Calculated properties

ordered Sn₀.₁Ge₀.₉ (space group I4̄m2, no. 119)
functional: HSE06 hybrid DFT
remark: doubtful
theoretical min. direct gap: 0.302 eV
lab value: Sn0.1Ge0.9 (alloy, Fd-3m): smallest direct gap = 0.53 eV (film, 59 nm, 82 K, photovoltage spectroscopy)

AsBSi₂ (space group I4̄2d, no. 122), (001)-plane biaxial strain: +0.75%
functional: PBE0
theoretical min. direct gap: 1.270 eV

Be₂Cd₂HgSe₅ (space group R3m, no. 160), fixed Cd₂HgBe₂S₅ cell
functional: vdW-DF-cx
theoretical min. direct gap: 0.707 eV

CsLiSe (space group P4/nmm, no. 129)
functional: HSE06@PBE
theoretical min. direct gap: 3.354 eV

Cu₂O₂Se₂Sr₂Zn (space group I4/mmm, no. 139)
functional: HSE06 hybrid DFT
theoretical min. direct gap: 1.885 eV
lab value: band gap = 2.16 eV (powder, diffuse reflectance)

GaInS₅Te (space group P1, no. 1)
functional: r2SCAN meta-GGA
theoretical min. direct gap: 2.308 eV

InS₆Sc₃ (space group R3, no. 146)
functional: DD-PBE0
theoretical min. direct gap: 2.712 eV

ordered Zn₀.₅Cd₀.₅At₂ (space group P222₁, no. 17), strained +5.4% in shear between [010] and [001]
functional: DFT (PBEsol)
theoretical min. direct gap: 1.402 eV

ordered In₀.₅Al₀.₅Sb (space group P4̄m2, no. 115), (001)-plane biaxial strain: +2%
functional: TPSSh
theoretical min. direct gap: 1.049 eV

Ge₂Si (space group Imm2, no. 44)
functional: r2SCAN meta-GGA
theoretical min. direct gap: 1.309 eV

IrKS₂ (space group R3̄m, no. 166)
functional: HSE06 hybrid DFT
theoretical min. direct gap: 2.493 eV

Au₂CaSe₂SiTe₂ (space group C2, no. 5)
functional: HSE06 hybrid DFT
remark: doubtful: the cell's symmetry or starting geometry may have kept it from a lower structure
theoretical min. direct gap: 0.787 eV